Calculated properties

| Crystal | Space group | Case | Functional | Remark | Result | lab value |
|---|---|---|---|---|---|---|
| BaSrRu2O6 | Amm2 | +0.5% uniaxial strain along [001] | DFT (PBEsol) | - | longest Ru–X distance (X = first-shell neighbor) 2.045 Å; strain averaged over the two transverse directions -0.119 % | - |
| ordered HfS1.2Se0.4Te0.4 | Cm, monoclinic | +2% uniaxial strain parallel to [100] | r2SCAN+rVV10 | doubtful | D(E) averaged from about 0.4 eV below to about 0.4 eV above EF 0.091 states/eV per atom | - |
| KBS2 | Cm, monoclinic | at p = 5 GPa | DFT (PBE) | doubtful: it relaxed to a cell whose proportions differ from the given one's by over 8% | cell volume per atom 20.3 A^3/atom | KBS2 (R-3c) at ambient pressure: volume = 24.41 Å³/atom (diffraction) |
| RhCoAs | Pnma, orthorhombic | +3.6% uniaxial strain parallel to [010] | WC | - | D(E) averaged from about 0.4 eV below to about 0.4 eV above EF 0.850 states/eV per atom; spin polarisation near the Fermi level -18.40 %; largest atomic spin magnetic moment 0.302 μ_B | - |
| GeSn5 | P3m1, trigonal | - | PET-OMat-S (machine-learned potential) | - | ΔHf 0.03 eV/atom | - |
| Ca2AlTaO6 | P4/mmm, tetragonal | - | rev-vdW-DF2 | doubtful | electron effective mass m* 0.41 m₀ | - |
| MgCdZnO3 | P3m1 | -3% biaxial strain in the (0001) plane | DFT-LDA | - | calculated bandgap energy 1.08 eV | - |
| ordered Nb0.5Ta0.5C | P4/mmm, tetragonal | - | SevenNet-l3i5 (machine-learned potential) | - | minimum optical phonon frequency ω_min at the Γ point (imaginary modes negative) 121.8 1/cm | - |
| zincblende GaAs | F-43m, cubic | (110) in-plane biaxial strain of -1.2% | HSE06@PBE | - | calculated min. direct gap 0.951 eV | unstrained GaAs (sphalerite, F-43m): band gap = 1.43 eV (at Γ) |
| cubic GaN | - | - | B3LYP | - | calculated bandgap energy 3.45 eV | band gap = 3.24 eV (zincblende, 300 K, direct) |
| Ag2CuSb | P3m1, trigonal | at p = 2.5 GPa | DFT (r2SCAN) | - | cell volume per atom 18.1 A^3/atom | - |
| Rb4HCl3 | I4/mmm, tetragonal | - | DFT (PBEsol) | - | electron effective mass m* 0.80 m₀ | - |
| Bi4SeS5 | - | sheet | r2SCAN+D3(BJ) | doubtful | electron affinity (EA) 5.09 eV | - |
| argutite (GeO2) | - | - | DFT (PBEsol) | - | modulus of rigidity (Hill average) 133.4 GPa; isotropic Young's modulus in the Voigt–Reuss–Hill (VRH) scheme 335.4 GPa; single-crystal elastic constant C11 295.9 GPa; single-crystal elastic constant C12 172.0 GPa; single-crystal elastic constant C13 166.8 GPa | shear modulus = 150 GPa (tetragonal, isotropic average), Young's modulus = 378 GPa (tetragonal), C11 = 337.2 GPa (rutile structure, 298 K), C12 = 188.2 GPa (single crystal, ultrasonics), C13 = 187.4 GPa (rutile structure, 298 K) |
| CrNbS4 | Cmmm, orthorhombic | spin-restricted | DFT (r2SCAN) | doubtful: it includes the strain energy of another functional's geometry | ΔE vs. ferromagnetic start 1208 meV per Cr atom | - |
| ordered Al0.5Ga0.5P0.75As0.25 | Pm, monoclinic | at p = 2 GPa | GW (G₀W₀@PBE) | - | calculated bandgap energy 1.90 eV | - |
| Sr2CrCoO6 | P4/mmm, tetragonal | - | SevenNet-0 (machine-learned potential) | - | cell volume per atom 11.8 A^3/atom | - |
| CsCl-type RhAl | - | - | DFT (PBE) | - | bulk modulus 192 GPa | - |
| HfNbSe4 | - | sheet, +1% uniaxial strain in its plane, at right angles to a shortest lattice vector | PBEsol+SOC | - | D(E) averaged from about 0.2 eV below to about 0.2 eV above EF 0.432 states/eV per atom | - |
| Sn6N | P-31c, trigonal | - | GFN1-xTB (tight binding) | - | cell volume per atom 17.6 A^3/atom | - |
| W3Ta4 | R-3m, rhombohedral | - | PET-OMat-S (machine-learned potential) | - | single-crystal elastic constant C11 258.9 GPa; single-crystal elastic constant C12 197.6 GPa; single-crystal elastic constant C13 158.4 GPa; single-crystal elastic constant C33 332.4 GPa; single-crystal elastic constant C44 -11.26 GPa | - |
| Ba3Al2SnO8 | Cm | - | SevenNet-0 (machine-learned potential) | without LO-TO splitting | ω_max(Γ) 717 1/cm | - |
| tetragonal SrRuO3 | I4/mcm, tetragonal | +1.2% uniaxial strain parallel to [100] | DFT (PBEsol) | - | c lattice constant 7.886 Å; mass density 6.569 g/cm³; mean nearest-neighbour distance 2.087 Å; smallest first-neighbour distance of ruthenium 1.972 Å; longest Ru–X distance (X = first-shell neighbor) 1.980 Å; strain averaged over the two transverse directions -0.384 % | unstrained SrRuO3 (orthorhombic, Pnma): density = 6.484 g/cm³ |
| Co2ZrSi2 | I4/mmm, tetragonal | (110) in-plane biaxial strain of -3% | SevenNet-l3i5 (machine-learned potential) | - | strain energy 25.03 meV atom⁻¹; mean in-plane stress σ∥ (positive = tensile) -10.04 GPa | - |